Simulation summary

r2SCAN+U run on Mn3Sb(PO4)4 (Pm, #6) finished: largest sphere-integrated spin magnetisation = 4.20 μB
r2SCAN+rVV10 run on TaVTe3 (C2/m, #12) finished: largest sphere-integrated spin magnetisation = 1.04 μB
r2SCAN+U run on AlUTiO6 (P-31c, #163) finished: largest sphere-integrated spin magnetisation = 0.93 μB, splitting between spin-up and spin-down bands averaged over the top 1 eV of filled states = 0.001 eV, average spin splitting in the lowest 1 eV of unoccupied states = 0.016 eV, energy difference E_non-AM − EAM between the most stable non-altermagnetic and altermagnetic orders = 0.6 meV per magnetic atom
r2SCAN+U+rVV10 run on MnH2P3O10·2H2O (P2/c) finished: largest sphere-integrated spin magnetisation = 3.35 μB, splitting between spin-up and spin-down bands averaged over the top 1 eV of filled states = 0.006 eV, average spin splitting in the lowest 1 eV of unoccupied states = 0.00 eV, energy difference E_non-AM − EAM between the most stable non-altermagnetic and altermagnetic orders = 0.0 meV per magnetic atom
DFT-r2SCAN run on Y2CoGa3 (Cm) finished: largest sphere-integrated spin magnetisation = 1.59 μB
DFT-r2SCAN run on La5Fe2 (C2/c, #15) finished: largest sphere-integrated spin magnetisation = 2.13 μB, energy difference E_non-AM − EAM between the most stable non-altermagnetic and altermagnetic orders = -28 meV per magnetic atom
DFT-r2SCAN run on HfTi2 (P6/mmm) finished: largest sphere-integrated spin magnetisation = 0.71 μB
DFT-r2SCAN run on CrIr3 (Pmmn) finished: largest sphere-integrated spin magnetisation = 2.16 μB
r2SCAN+rVV10 run on Rb3Sc3CrTe8 (R-3m, #166) finished: largest sphere-integrated spin magnetisation = 3.20 μB
r2SCAN+U run on CaCoAs2O7 (P21/c) finished: largest sphere-integrated spin magnetisation = 2.58 μB, energy difference E_non-AM − EAM between the most stable non-altermagnetic and altermagnetic orders = -0.8 meV per magnetic atom
DFT-r2SCAN run on tetragonal EuTiO3 finished: largest sphere-integrated spin magnetisation = 6.59 μB
DFT-r2SCAN run on Hf3Fe2Ru (P4/mmm, #123) finished: largest sphere-integrated spin magnetisation = 1.11 μB
r2SCAN+U run on CrTa2O5N (Cm, #8) finished: largest sphere-integrated spin magnetisation = 2.45 μB
DFT-r2SCAN run on FeRu4ZnGa2 (P4/mmm) finished: largest sphere-integrated spin magnetisation = 2.96 μB
r2SCAN+U run on ordered Ba0.25Sr0.75Cu2B2O6 (P222, #16) finished: largest sphere-integrated spin magnetisation = 0.68 μB, splitting between spin-up and spin-down bands averaged over the top 1 eV of filled states = 0.018 eV, average spin splitting in the lowest 1 eV of unoccupied states = 0.008 eV, energy difference E_non-AM − EAM between the most stable non-altermagnetic and altermagnetic orders = 0.1 meV per magnetic atom
DFT-r2SCAN run on Cs2KPdF6 (I4/mmm, #139) finished: largest sphere-integrated spin magnetisation = 0.61 μB
r2SCAN+U run on Li2CoCl4 (P2/m, #10) finished: largest sphere-integrated spin magnetisation = 2.68 μB; vs experimental value: Li2CoCl4 (Cmmm): ordered moment 2.1 μB (for Co, 1.5 K, zero-field neutron powder diffraction)
r2SCAN+U run on CuMg2IrO6 (P21/c) finished: largest sphere-integrated spin magnetisation = 1.03 μB, splitting between spin-up and spin-down bands averaged over the top 1 eV of filled states = 0.074 eV, average spin splitting in the lowest 1 eV of unoccupied states = 0.043 eV, energy difference E_non-AM − EAM between the most stable non-altermagnetic and altermagnetic orders = 7.1 meV per magnetic atom
DFT-r2SCAN run on LaFeZnAl2 (P4/mmm, #123) finished: largest sphere-integrated spin magnetisation = 1.78 μB
r2SCAN+U run on BaCo3V2O8(OH)2 (R-3m, #166) finished: largest sphere-integrated spin magnetisation = 2.54 μB
DFT-r2SCAN run on CrRuIr4 (C2/m, #12) finished: largest sphere-integrated spin magnetisation = 2.39 μB
r2SCAN+rVV10 run on BaGdAgSe3 (Cmcm, #63) finished: largest sphere-integrated spin magnetisation = 6.99 μB, energy difference E_non-AM − EAM between the most stable non-altermagnetic and altermagnetic orders = -0.6 meV per magnetic atom
DFT-r2SCAN run on Li2ReO3 (R-3c) finished: largest sphere-integrated spin magnetisation = 1.27 μB, splitting between spin-up and spin-down bands averaged over the top 1 eV of filled states = 0.039 eV, average spin splitting in the lowest 1 eV of unoccupied states = 0.047 eV, energy difference E_non-AM − EAM between the most stable non-altermagnetic and altermagnetic orders = 83 meV per magnetic atom
DFT-r2SCAN run on Mg4MnPt5 (P4/mmm, #123) finished: largest sphere-integrated spin magnetisation = 4.09 μB
r2SCAN+U run on Sr3TiMo2O9 (C2) finished: largest sphere-integrated spin magnetisation = 1.00 μB, energy difference E_non-AM − EAM between the most stable non-altermagnetic and altermagnetic orders = -75 meV per magnetic atom
r2SCAN+U run on Rb2CuMgF6 (Pmmm, #47) finished: largest sphere-integrated spin magnetisation = 0.82 μB
r2SCAN+U run on BaFe2Nb2(PO4)6 (P21/c, #14) finished: largest sphere-integrated spin magnetisation = 4.07 μB, splitting between spin-up and spin-down bands averaged over the top 1 eV of filled states = 0.012 eV, average spin splitting in the lowest 1 eV of unoccupied states = 0.006 eV, energy difference E_non-AM − EAM between the most stable non-altermagnetic and altermagnetic orders = 0.0 meV per magnetic atom
r2SCAN+rVV10 run on MnIrO6 (C2, #5) finished: largest sphere-integrated spin magnetisation = 2.20 μB
DFT-r2SCAN run on Li2CrTi2S6 (C2/m, #12) finished: largest sphere-integrated spin magnetisation = 2.70 μB
DFT-r2SCAN run on La3Co3Cu (Cmcm) finished: largest sphere-integrated spin magnetisation = 1.53 μB, energy difference E_non-AM − EAM between the most stable non-altermagnetic and altermagnetic orders = -112 meV per magnetic atom
r2SCAN+U run on Ac3Al2CrO9 (P-3m1, #164) finished: largest sphere-integrated spin magnetisation = 2.39 μB
DFT-r2SCAN run on SrMn6Ge6 (Cmmm) finished: largest sphere-integrated spin magnetisation = 3.62 μB